Calculations on cubic thallium hafnium chloride [No. 225] with r²SCAN+rVV10 yield a calculated minimum direct band gap of 4.34 eV.
Calculations on NaUAsO6 [P312] with r²SCAN yield a calculated minimum direct band gap of 2.16 eV.
Calculations on trigonal calcium iridium phosphide (CaIr2P2) [No. 154] with GGA-PBE yield a calculated minimum direct band gap of 0.41 eV.
With HSE06, we obtain for tetragonal lanthanum copper oxyselenide [No. 129] a calculated minimum direct band gap of 2.69 eV, a theoretical density of 6.77 g/cm3 and an energy above the convex hull of competing phases of -76 meV/atom. Experiment gives it a band gap of 2.8 eV (direct).
Calculations on tetragonal RbSc2Cl2F5 [No. 139] with HSE06 yield a calculated minimum direct band gap of 5.06 eV.
With r²SCAN, we obtain for ZnSnF6 [R-3] a calculated minimum direct band gap of 4.65 eV.
Calculations on trigonal BiCuP2Se6 [No. 163] with HSE06 yield a calculated minimum direct band gap of 1.75 eV. In the lab, it shows a band gap of 1.2 eV (powder, 295 K, diffuse reflectance).
Calculations on BaMn2Sb2 [I4/mmm] with HSE06 yield a calculated minimum direct band gap of 1.16 eV. In the lab, it shows a band gap of 0.41 eV (tetragonal ThCr2Si2-type, four-probe electrical resistivity).
Calculations on monoclinic lithium zinc iridium oxide (Li4ZnIrO6) [No. 5] with r²SCAN yield a calculated minimum direct band gap of 0.97 eV.
With HSE06, we obtain for orthorhombic PaNF2 [No. 63] a calculated minimum direct band gap of 3.75 eV.
With HSE06, we obtain for orthorhombic vanadium pentoxide [No. 43] a calculated minimum direct band gap of 4.35 eV. In the lab, V2O5 (Pmmn) shows a smallest direct gap of 2.3 eV (powder, diffuse reflectance).
Calculations on RbMgAlF6 [Imma] with HSE06 yield a calculated minimum direct band gap of 9.11 eV.
Calculations on monoclinic calcium molybdenum oxide (Ca3MoO6) [No. 14] with r²SCAN yield a calculated minimum direct band gap of 3.01 eV.
Calculations on monoclinic lithium tantalum molybdenum oxide (LiTaMoO6) [No. 8] with r²SCAN yield a calculated minimum direct band gap of 2.91 eV.
With HSE06, we obtain for rhombohedral beryllium carbonate [No. 161] a calculated minimum direct band gap of 7.13 eV.
With HSE06, we obtain for orthorhombic lead yttrium chloride (Pb2YCl7) [No. 36] a calculated minimum direct band gap of 4.81 eV.
With GGA-PBE, we obtain for trigonal cadmium telluride [No. 164] a calculated minimum direct band gap of 0.84 eV. Experimentally, CdTe (cubic, F-43m) has a band gap of 1.45 eV.
Calculations on monoclinic cesium lead bismuth bromide (CsPbBiBr6) [No. 4] with HSE06 yield a calculated minimum direct band gap of 3.90 eV.
Calculations on CoReO4 [Cmmm] with r²SCAN+U yield a calculated minimum direct band gap of 0.39 eV.
Calculations on tetragonal barium fluoride [No. 129] with GGA-PBE yield a calculated minimum direct band gap of 6.51 eV. Experiment gives BaF2 (fluorite, Fm-3m) a smallest direct gap of 11.0 eV (single crystal, Γ15-Γ1 interband transition, above exciton peak, reflection spectra).
With r²SCANh, we obtain for hexagonal cesium fluoride [No. 194] a calculated minimum direct band gap of 7.17 eV, a theoretical density of 4.75 g/cm3 and an energy above the convex hull of competing phases of 8 meV/atom. When CsF (NaCl structure, Fm-3m) is measured, the density is 4.627 g/cm³.
With r²SCAN, we obtain for hexagonal NbSeF [No. 186] a calculated minimum direct band gap of 1.92 eV.
Calculations on TlAcSe2 [Fm-3m] with HSE06 yield a calculated minimum direct band gap of 2.24 eV.
Calculations on monoclinic thallium chromium vanadium sulfide (TlCr2V3S8) [No. 8] with r²SCAN yield a calculated minimum direct band gap of 0.55 eV.